compound; symmetry; method; V/N [Å^3/atom]; measured
Nb2Ru4Mo3; P-3m1; r²SCAN+SOC; 15; -
LaPdCuZn; R3m; PBEsol; 19; -
In2AlNAs2; P3m1; LDA; 21; -
AlB2-type ZrB2; -; BEEF-vdW; 10; volume 10.18 Å³/atom (diffraction)